hexagonal CrMo2NbN4 in #187; MACE-MPA-0 (machine-learned potential); K0 388 GPa
trigonal Zr2HfCN2 in #156; PET-OMAD-S (machine-learned potential); K0 234 GPa
HfO2 in P42/nmc; PET-OMat-S (machine-learned potential); K0 177 GPa [lab value: HfO2 (PbCl2 type, Pnma): bulk modulus 340 GPa]
cubic germanium(II) telluride; DFT (PBEsol); K0 57 GPa [lab value: GeTe (rhombohedral, R3m): bulk modulus 38.7 GPa (ceramic, 300 K, derived from ultrasonic sound velocities)]
cubic TiPb2SiO6 in #225; MACE-MPA-0 (machine-learned potential); K0 187 GPa
rhombohedral AlInSb2 in #160; DFT (PBE); K0 42 GPa
monoclinic Ni2CoRuSi8 in #10; DFT-LDA; K0 178 GPa
trigonal Hg2SSe in #156; DFT (PBEsol); K0 55 GPa
cubic HfN (hafnium(III) nitride) in #225, on the lattice of InN; optB88-vdW; K0 166 GPa [lab value: unstrained HfN (Fm-3m): bulk modulus 260 GPa]
orthorhombic AlGaNP in #25; DFT (PBE); K0 112 GPa
PbSrTi2O6 in Fm-3m, on the lattice of BaSrTi2O6; DFT-LDA; K0 181 GPa
trigonal Zn2SSe in #156; vdW-DF-C09; K0 75 GPa
rhombohedral Sc2O3 (scandium sesquioxide) in #167; DFT (PBE); K0 174 GPa [lab value: Sc2O3 (Ia-3): bulk modulus 188 GPa (isothermal)]
cubic Mo2NbAl in #225; MACE-MPA-0 (machine-learned potential); K0 157 GPa
beta-tin Si in I41/amd; DFT (PBE); K0 107 GPa [lab value: Si (diamond, Fd-3m): bulk modulus 98.8 GPa]
trigonal In4Cu7Co in #164; PET-OMat-S (machine-learned potential); K0 106 GPa
trigonal Bi3AlIn2 in #156; SevenNet-0 (machine-learned potential); K0 31 GPa
cubic GeTiO4 in #216; rigid-ion Morse (force field); K0 103 GPa
hexagonal BP (boron monophosphide) in #194; DFT-LDA; K0 75 GPa [lab value: BP (cubic zinc-blende, F-43m): bulk modulus 179 GPa (single crystal, 300 K, single-crystal synchrotron XRD in diamond anvil cell)]
trigonal Ga3InSe4 in #156; PET-MAD-S 1.6+D3(BJ) (machine-learned potential); K0 32 GPa
orthorhombic Zr2SrBaO6 in #38; DFT (PBEsol); K0 149 GPa
2H delafossite copper indium oxide; DFT-LDA; K0 147 GPa
rhombohedral SnPbTe2 in #166; PET-OMat-S (machine-learned potential); K0 38 GPa
trigonal TiSiC2 in #156; DFT-LDA; K0 200 GPa